| crystal | space group | case | method | remark | result | observed |
|---|---|---|---|---|---|---|
| Rh3Pb2S2 | R-3m | +1.6% biaxial strain in the (0001) plane, other dimensions held | rVV10+SOC | - | theoretical band gap 0.00 eV | - |
| Ca2PbBr6 | P-31m | - | rev-vdW-DF2 | without LO-TO splitting | maximum zone-center phonon frequency (no LO-TO splitting) 203 cm-1 | - |
| AlSe | No. 225 | - | LDA | - | theoretical band gap 0.00 eV | - |
| UPtSn | No. 189 | uniaxial strain ε = +0.5% along [11̄00] | HISS | - | theoretical band gap 0.00 eV | - |
| Ti₂NbNi₃Cu₃Al₃ | No. 44 | pressurized to 20 GPa | r²SCAN | - | lattice parameter a 4.057 angstrom; length of lattice vector b 12.18 angstrom; cell length c 5.784 angstrom; crystallographic density D_x 7.394 g cm⁻³; mean nearest-neighbour distance 2.459 angstrom; distance from titanium to the closest atom in its first coordination shell 2.457 angstrom | - |
| Ta₂Nb₂CN₃ | No. 8 | - | GGA-PBEsol | - | volume per atom 10.5 A^3/atom | - |
| TiMo₂TaSe₈ | No. 187 | - | HSE06 | - | theoretical band gap 0.00 eV | - |
| CrBiO₃ | No. 221 | using the TiBiO₃ cell parameters | r²SCAN | - | theoretical band gap 0.00 eV | unstrained CrBiO3 (monoclinic distorted perovskite, C2/c): band gap 1.4 eV (powder, soft X-ray emission and absorption) |
| CsSnBiBr₆ | No. 149 | - | GGA-PBEsol | doubtful | m_h* (harmonic average over directions) 8.280 mₑ | - |
| ScInAl₂N₄ | No. 123 | - | AM05 | - | theoretical direct gap E_g,dir 1.998 eV | - |
| TaRhCu₄ | No. 216 | - | rSCAN | - | average DOS within approximately ±0.2 eV of the Fermi level 0.283 states/eV per atom | - |
| ScPt5 | P6/mmm | - | PET-OMat-S (machine-learned potential) | - | Voigt–Reuss–Hill shear modulus 68.54 GPa; VRH-averaged elastic modulus E 183.3 GPa; C11 266.0 GPa; C12 151.3 GPa; C13 125.9 GPa; C33 354.7 GPa | - |
| Sb₂Se₂Te | No. 166 | pressurized to 2 GPa | rVV10 | doubtful: the gap is so narrow that the bands may be crossed or inverted | theoretical band gap 0.05 eV | - |
| MgCdHg₂Se₄ | No. 99 | - | BEEF-vdW | - | average DOS within approximately ±0.2 eV of the Fermi level 0.475 states/eV per atom | - |
| La₂Fe₂CoPtB₄ | No. 21 | uniaxial strain ε = +0.75% along [001] | GGA-PBEsol | - | average DOS within approximately ±0.2 eV of the Fermi level 0.495 states/eV per atom; E(ε) − E(0) 0.694 meV atom⁻¹; σ (uniaxial, tension positive) 2.211 GPa | - |
| AgCu₂Al | No. 6 | uniaxial strain ε = +2.4% along [010] | PET-OMAD-S (machine-learned potential) | - | E(ε) − E(0) 1.232 meV atom⁻¹; σ (uniaxial, tension positive) 1.151 GPa | - |
| ScAgSe₂ | No. 156 | - | r²SCAN | - | m_e* 0.89 mₑ | - |
| Ca₂La₂Pd₂CuAg | No. 8 | pressurized to 1 GPa | r²SCAN | - | average DOS within approximately ±0.2 eV of the Fermi level 0.663 states/eV per atom | - |
| LaNiO2 | P4/mmm | - | AM05+U | - | volume per atom 12.6 A^3/atom | - |
| ZrNbSe3Te | Pm | +3% biaxial strain in the (001) plane | HSE12s | - | average DOS within approximately ±0.4 eV of the Fermi level 0.479 states/eV per atom | - |
| Pb₄SiC₅ | No. 160 | - | rev-vdW-DF2 | - | volume per atom 17.9 A^3/atom | - |
| Mo₃VS₈ | No. 25 | - | r2SCAN+rVV10 | - | theoretical band gap 0.00 eV | - |
| Co₂Ga₂Ge | No. 164 | -1% isotropic strain within the (0001) plane | N12 | - | volume per atom 13.0 A^3/atom | - |
| Ga₂Al₆P₆BiSb | No. 8 | pressurized to 0.5 GPa | GFN1-xTB (tight binding) | - | volume per atom 23.4 A^3/atom | - |